## Gd2InZn2 in P4/mbm
MACE-MPA-0 (machine-learned potential) results
remark: without LO-TO splitting
highest-frequency Γ mode without LO–TO splitting: 175 cm⁻¹

## lithium orthophosphate in Pnma, +3% (010) biaxial strain
DFT-PBEsol results
remark: without LO-TO splitting
highest-frequency Γ mode without LO–TO splitting: 1109 cm⁻¹
experiment: unstrained Li3PO4 (Pnma): highest zone-centre phonon 1153 cm⁻¹ (powder, infrared absorption)

## Be2Cd5Se2Te5 in R3m
SevenNet-l3i5+D3(BJ) (machine-learned potential) results
remark: without LO-TO splitting
highest-frequency Γ mode without LO–TO splitting: 439 cm⁻¹

## CoFeNi2Pd4 in P4mm
EAM (force field) results
remark: without LO-TO splitting
highest-frequency Γ mode without LO–TO splitting: 253 cm⁻¹

## FeGaPd2 in P4/mmm
DFT-PBEsol results
remark: without LO-TO splitting
highest-frequency Γ mode without LO–TO splitting: 232 cm⁻¹

## Cs2F5Rh in P4/mmm
SevenNet-0 (machine-learned potential) results
remark: without LO-TO splitting
highest-frequency Γ mode without LO–TO splitting: 492 cm⁻¹

## Ba3S4Sn in Pmm2
DFT-PBEsol results
remark: without LO-TO splitting
highest-frequency Γ mode without LO–TO splitting: 247 cm⁻¹

## CoFe4Pb2 in R-3m
MACE-MPA-0 (machine-learned potential) results
remark: without LO-TO splitting
highest-frequency Γ mode without LO–TO splitting: 207 cm⁻¹

## Ag2MgSn in P4/mmm
DFT (LDA) results
remark: without LO-TO splitting
highest-frequency Γ mode without LO–TO splitting: 235 cm⁻¹

## Cr3Mo2 in I4/mmm
SevenNet-0 (machine-learned potential) results
remark: without LO-TO splitting
highest-frequency Γ mode without LO–TO splitting: 237 cm⁻¹

## Mn2Sc in Fd-3m
PET-OMat-S (machine-learned potential) results
remark: without LO-TO splitting
highest-frequency Γ mode without LO–TO splitting: 295 cm⁻¹

## C10H6Br6N2O2 in P-1
SevenNet-0+D3(BJ) (machine-learned potential) results
remark: doubtful: it relaxed to a cell whose proportions differ from the given one's by over 8%; without LO-TO splitting
highest-frequency Γ mode without LO–TO splitting: 3372 cm⁻¹

## CeIrAl4Sn2 in P4/mmm
PET-OMat-S (machine-learned potential) results
remark: without LO-TO splitting
highest-frequency Γ mode without LO–TO splitting: 342 cm⁻¹

## CaMgMn4O10 in Amm2
MACE-MPA-0 (machine-learned potential) results
remark: not the ground state; without LO-TO splitting
highest-frequency Γ mode without LO–TO splitting: 734 cm⁻¹

## C10H8BrNO2S in P-1
SevenNet-0+D3(BJ) (machine-learned potential) results
remark: doubtful: it relaxed to a cell whose proportions differ from the given one's by over 8%; without LO-TO splitting
highest-frequency Γ mode without LO–TO splitting: 3296 cm⁻¹

## Fe5PdPt2 in Imm2
SevenNet-0 (machine-learned potential) results
remark: without LO-TO splitting
highest-frequency Γ mode without LO–TO splitting: 310 cm⁻¹

## NbSiZr in P-62m
SevenNet-l3i5 (machine-learned potential) results
remark: without LO-TO splitting
highest-frequency Γ mode without LO–TO splitting: 372 cm⁻¹

## arsenic(V) chloride in P6_3/mmc
rev-vdW-DF2 results
remark: without LO-TO splitting
highest-frequency Γ mode without LO–TO splitting: 381 cm⁻¹

## CoCu4Ta in F-43m
EAM (force field) results
remark: without LO-TO splitting
highest-frequency Γ mode without LO–TO splitting: 418 cm⁻¹

## Ca3SnO5 in I4/mcm
SevenNet-0 (machine-learned potential) results
remark: without LO-TO splitting
highest-frequency Γ mode without LO–TO splitting: 718 cm⁻¹

## AlCuIr in Imma
MACE-MPA-0 (machine-learned potential) results
remark: without LO-TO splitting
highest-frequency Γ mode without LO–TO splitting: 410 cm⁻¹

## BaBi2HfO8 in C2/m
MACE-MPA-0 (machine-learned potential) results
remark: without LO-TO splitting
highest-frequency Γ mode without LO–TO splitting: 638 cm⁻¹

## C5H5BrNO4Re in P-1, at 1 GPa
HSE06+D3(BJ) results
remark: without LO-TO splitting
highest-frequency Γ mode without LO–TO splitting: 3417 cm⁻¹

## AuBiInNi3 in P-6m2
DFT-PBEsol results
remark: without LO-TO splitting
highest-frequency Γ mode without LO–TO splitting: 192 cm⁻¹